With PET-OMat-S (machine-learned potential), we obtain for CuCo7 (P4/mmm) (remark: without LO-TO splitting) a highest phonon wavenumber at q = 0 (without LO–TO splitting) of 257 cm-1.

With DFT (PBEsol), we obtain for CrTiCN (Cm) (+0.75% biaxial strain in the (001) plane) a distance from nitrogen to the furthest atom in its first coordination sphere of 2.108 angstrom and an out-of-plane strain normal to (001) of -0.432 %.

With DFT (PBEsol), we obtain for HfSiO4 (Cmmm) a mass density of 7.414 g cm⁻³, a mean nearest-neighbor separation of 1.848 angstrom, an a-axis lattice constant of 6.329 angstrom, a lattice parameter b of 6.502 angstrom, a c-axis length of 2.945 angstrom and a Hf-site bond length averaged over the 6 nearest neighbours of 2.049 angstrom. Experiment gives HfSiO4 (hafnon, zircon type, I41/amd) a density of 7 g/cm³.

Calculations on ordered W0.875Mo0.125 (C2/m) (+0.8% axial strain in the [010] direction) with DFT (PBE) yield a distance from tungsten to the furthest atom in its first coordination sphere of 2.767 angstrom and an average lateral strain of -0.233 %.

Calculations on Eu2Fe17B3 (R-3m) with PBE+U yield a calculated k-mesh bandgap (can be wider than the actual bandgap, values under 0.1 eV given as 0) of 0.00 eV.

Calculations on wurtzite CdSe (+2% axial strain in the [0001] direction) with DFT (PBE) (remark: without LO-TO splitting) yield a highest phonon wavenumber at q = 0 (without LO–TO splitting) of 168 cm-1.

With PET-MAD-S 1.6+D3(BJ) (machine-learned potential), we obtain for Ba3Sn2TiO9 (P4/mmm) ((100) in-plane biaxial strain of +0.8%) an E_strained − E_unstrained of 1.856 meV atom⁻¹ and a mean biaxial stress (tension positive) of 2.667 GPa.

With DFT (PBEsol), we obtain for AlNbC2 (P63mc) (in the AlVC2 lattice) a calculated E_gap of 0.16 eV.

With DFT-LDA, we obtain for InGa2AlSb4 (Pm) an E_form of -0.14 eV per atom.

Calculations on CsRbHfCl6 (F-43m) with HSE06 hybrid DFT yield a calculated Eg^dir of 5.572 eV.

Calculations on Y3Ni13B2 (P6/mmm) (under an applied pressure of 4.5 GPa) with PET-OMat-S (machine-learned potential) yield a mean atomic volume of 12.4 Å³/atom.

With optB88-vdW, we obtain for Sc2GaAl3N6 (Cm) a mean atomic volume of 9.8 Å³/atom.

With PET-OMat-S (machine-learned potential), we obtain for ordered SnS1.5Se0.5 (Ima2) ((001) in-plane biaxial strain of -1%) an E_strained − E_unstrained of 1.320 meV atom⁻¹ and a mean biaxial stress (tension positive) of -0.842 GPa.

With DFT-LDA, we obtain for ordered TiSnS2.5Se1.5 (Pm) a mean atomic volume of 20.8 Å³/atom.

Calculations on Ba5Bi3 (P63/mcm) with revPBE+D3(BJ) (remark: doubtful: it includes the strain energy of another functional's geometry) yield an E_form of -0.91 eV per atom.

With HSE06 hybrid DFT, we obtain for a sheet of CrCl3 (+3% biaxial strain in its plane) a CBM depth below vacuum of 4.61 eV.

Calculations on defect chalcopyrite CdIn2Te4 (I-4) (in the CdGa2Te4 lattice) with DFT (PBE) (remark: doubtful) yield an average electronic part of the relative permittivity of 10.84 and a direction-averaged n(0) of 3.292.

With DFT (PBE), we obtain for ordered Si0.5Ge0.5 (Pmma) ((001) in-plane biaxial strain of -0.5%) a mean atomic volume of 21.8 Å³/atom.

Calculations on Fe3Co3Pd2Ni4 (Cm) (+2.4% uniaxial strain along [100]) with DFT (PBEsol) yield a DOS within ~0.4 eV of EF of 1.131 states/eV per atom, a spin polarisation of the electronic states near the Fermi level of -58.67 %, a highest spin moment of any atom of 2.593 μ_B, an E_strained − E_unstrained of 4.388 meV atom⁻¹ and an axial stress under uniaxial loading (tensile positive) of 5.155 GPa.

Calculations on InAl2BN4 (P3m1) with DFT-LDA yield a mean atomic volume of 10.3 Å³/atom.

Calculations on CdGeI4 (Pm) with HSE06@PBE yield a calculated Eg^dir of 2.951 eV.

With HSE06 hybrid DFT, we obtain for MgSiN2 (R3m) a calculated E_gap of 2.83 eV. Measurements on MgSiN2 (wurtzite-type superstructure, orthorhombic, Pna21) find a band gap of 5.6 eV (powder, X-ray absorption and emission spectroscopy).

With DFT (PBE), we obtain for ordered In0.5GaAl0.5O3 (R3) a total (electronic + ionic) dielectric constant of 15.1.

With DFT (PBEsol), we obtain for Si5C (P3m1) a DOS within ~0.2 eV of EF of 0.134 states/eV per atom, an intraband plasma frequency ωp (isotropic average) of 1.997 eV, a ħω_p,ab of 2.218 eV, an intraband plasma frequency ωp (E ∥ c) of 1.458 eV, a ρ × λ (directional average) of 53.88 10⁻¹⁶ Ω m² and a (ρλ)_ab of 44.66 10⁻¹⁶ Ω m².